{"compound": "C2 Pt1 Si2 Sn1", "space_group": "Imm2, orthorhombic", "method": "DFT (PBE)", "lattice constant a [Å]": 3.075, "lattice constant b [Å]": 3.221, "lattice constant c [Å]": 17.40, "density [g/cm³]": 7.592, "mean distance to the nearest neighbour [Å]": 2.009, "shortest distance from Pt to its first shell of neighbours [Å]": 2.387}
{"compound": "MgGeN2", "space_group": "P3m1", "method": "PBE+D3(BJ)", "calculated smallest direct gap [eV]": 0.206, "experiment": "MgGeN2 (Pna21): band gap = 4.28 eV (film, optical transmittance)"}
{"compound": "C4 Mo1 Si3", "space_group": "P3m1, trigonal", "method": "PET-OMat-S (machine-learned potential)", "lowest optical phonon at the zone centre (negative if imaginary) [cm⁻¹]": 100.7}
{"compound": "alpha-Hf", "method": "DFT-LDA", "density of states within about 0.2 eV of the Fermi level [states/eV per atom]": 0.814, "mean Fermi velocity [10⁵ m/s]": 3.856}
{"compound": "InGa4As5", "space_group": "I-4m2", "method": "DFT (PBEsol)", "remark": "doubtful: the gap is so narrow that the bands may be crossed or inverted", "calculated band gap [eV]": 0.14, "experiment": "Ga0.8In0.2As (alloy, F-43m): band gap = 1.13 eV (film, 300 K, direct, epitaxial single crystal on (100) GaAs, n = 1e17 to 1e18 cm-3, electroreflectance)"}
{"compound": "F4 Mg1 Zn1", "space_group": "I4_1/amd, tetragonal", "method": "DFT (PBE)", "lattice constant a [Å]": 5.036, "lattice constant c [Å]": 10.07, "density [g/cm³]": 4.308, "mean distance to the nearest neighbour [Å]": 2.173, "shortest distance from F to its first shell of neighbours [Å]": 2.170, "longest distance from F to its first shell of neighbours [Å]": 2.555}
{"compound": "Hg1 Te1", "space_group": "P6_422, hexagonal", "method": "DFT (PBE)", "lowest optical phonon at the zone centre (negative if imaginary) [cm⁻¹]": -26.95}
{"compound": "Fe4 O7 Sr1", "space_group": "C2/c, monoclinic", "method": "r2SCAN meta-GGA", "largest spin moment on one atom [μB]": 3.920}
{"compound": "AlSb", "space_group": "F-43m", "method": "DFT-LDA", "volume [Å³ per atom]": 28.4, "experiment": "volume = 28.86 Å³/atom (diffraction)"}
{"compound": "Cl2 Mo1 P2 Zr1", "system": "two-dimensional (2D) nanosheet", "method": "r2SCAN meta-GGA", "remark": "doubtful", "work function [eV]": 5.21}
{"compound": "Mo1 S1 Se3 W1", "space_group": "P3m1, trigonal", "method": "GFN1-xTB (tight binding)", "volume [Å³ per atom]": 18.8}
{"compound": "Al1 Ga1 In1 Sb3", "space_group": "P3m1, trigonal", "method": "DFT (PBE)", "remark": "without LO-TO splitting", "top optical phonon [cm⁻¹]": 302}
{"compound": "Ga4 Mn1", "space_group": "Im-3m, cubic", "system": "ε = +3% along [111], all other strain components zero", "method": "DFT (PBE)", "remark": "doubtful", "density of states within about 0.4 eV of the Fermi level [states/eV per atom]": 0.354}
{"compound": "ZrSi2N4", "space_group": "Cc", "method": "PBE0@PBE", "calculated smallest direct gap [eV]": 3.968}
{"compound": "Cr4 S3 Se3", "space_group": "R3, rhombohedral", "system": "+0.8% [0001] uniaxial strain", "method": "r2SCAN meta-GGA", "net moment [μB per atom]": 0.00}
{"compound": "quartz-type BPO4", "space_group": "P3121", "system": "+1% biaxial strain in the (0001) plane", "method": "HSE06@PBE", "calculated smallest direct gap [eV]": 9.317}